r2SCAN+U+rVV10 predicts that CoInTeO5 [P21] has a largest atomic moment of 2.57 μB, a magnetisation of 0.00 T and a lead of parallel spins over the best other order of -5 meV per magnetic atom. r2SCANh predicts that Co5AsO8 [C2/m] has a band gap by r2SCANh of 1.30 eV and an excess of the least direct gap over the band gap by r2SCANh of 0.00 eV. hybrid DFT (HSE06) gives rhombohedral NiCoO₃ (nickel cobalt oxide) [R3, rhombohedral] a largest atomic moment of 1.64 μB, a magnetisation of 0.27 T and a lead of parallel spins over the best other order of 4 meV per magnetic atom. DD-r2SCANH with spin-orbit coupling predicts that I-Cu₂WS₄ has a calculated band gap of 2.79 eV. In experiments on Cu2WS4 (I-42m), the optical gap is 2.1 eV (roughly, at an unstated temperature, by diffuse reflectance, on a powder).